Simulation summary

Q: What does HSE06+D3 give for Ba<sub>2</sub>Cu<sub>3</sub>O<sub>4</sub>Cl<sub>2</sub> (I4/mmm)?
A: The Cu spin moment is 0.72 Bohr magnetons.
In the lab, Ba2Cu3O4Cl2 (I4/mmm) shows an ordered moment of 0.61 μB (for Cu, 5 K, neutron powder diffraction).

Task: estimate the HSE06+D3 result for triclinic CuWO4 (P-1).
Answer: Cu spin moment 0.77 Bohr magnetons
Measurements on it find an ordered moment of 0.67 μB (triclinic cuproscheelite, for Cu).

Task: estimate the r²SCAN result for Ba<sub>2</sub>YCu<sub>4</sub>O<sub>8</sub> (Y-124) (Cmmm).
Answer: Cu spin moment 0.48 Bohr magnetons

Q: What does B3LYP give for Cu4O3 (I41/amd)?
A: The Cu spin moment is 0.67 Bohr magnetons.
When Cu4O3 (I41/amd) is measured, the ordered moment is 0.46 μB (for Cu, on Cu²⁺, the only magnetic site, by neutron diffraction, on a natural single crystal).